DFT results

Within rev-vdW-DF2, NbS2H in R3m is found to have a lowest zone-centre optic mode frequency (negative when imaginary) of 249.0 cm⁻¹. Within DFT-LDA, In3SbTe2 in #71 (at 0.5 GPa) is found to have a lowest zone-centre optic mode frequency (negative when imaginary) of 50.15 cm⁻¹. AgGeP in #160 was studied in hybrid DFT (HSE06), where its E_form equals 0.0 eV/atom. Within DFT (PBEsol), NbAg3S2TeSe in #8 ((001)-plane biaxial strain: -1%) is found to have an average volume per atom of 27 Å3/atom. Within DFT (r2SCAN), RaAlO6I in P312 is found to have a lattice parameter a of 5.079 Å, a lattice parameter c of 6.018 Å, a mass density of 5.878 g/cm3 and a mean nearest-neighbour distance of 1.988 Å. Cd7S3Te4 in #44 was studied in DFT (PBEsol) (remark: without LO-TO splitting), where its highest Γ-point phonon frequency equals 279 cm⁻¹. 1T-SnSe2 (under uniaxial strain of +3% in the [11-20] direction) was studied in PET-OMat-S+D3(BJ) (machine-learned potential) (remark: doubtful: it relaxed to a cell whose proportions differ from the given one's by over 8%), where its lowest zone-centre optic mode frequency (negative when imaginary) equals 126.5 cm⁻¹, its κl,avg (300 K) equals 4.823 W/m·K, its κL perpendicular to c at 300 K equals 6.639 W/m·K, its c-axis κ_lat at 300 K equals 1.190 W/m·K and its average lattice thermal conductivity of the isotopically pure crystal at 300 K equals 4.909 W/m·K. Experimentally, unstrained SnSe2 (P-3m1) has a thermal conductivity of 6.9 W/(m K) (single crystal, in the basal plane, 300 K, laser flash) and a thermal conductivity of 0.9 W/(m K) (single crystal, along c, 300 K, laser flash). VNbF6 in #139 (under uniaxial strain of -0.5% in the [110] direction) was studied in DFT (PBEsol), where its average volume per atom equals 16 Å3/atom.